{"compound": "In₂VO₅", "space_group": "Cmcm, No. 63", "method": "DFT-r2SCAN", "formation energy [eV per atom]": -2.0}
{"compound": "L12 AuCu3", "space_group": "Pm-3m", "method": "DFT-r2SCAN", "volume [Å³ per atom]": 13, "experiment": "volume = 13.08 Å³/atom (diffraction)"}
{"compound": "Au₂ZnAl₂ (010)", "space_group": "Pmmn, No. 59", "system": "4.3 Å thick", "method": "HISS+SOC", "calculated band gap [eV]": 0.0}
{"compound": "LaPtGe3", "space_group": "P2/m", "system": "(100) surface, 17.0 Å film", "method": "DFT-PBEsol", "work function [eV]": 4.1}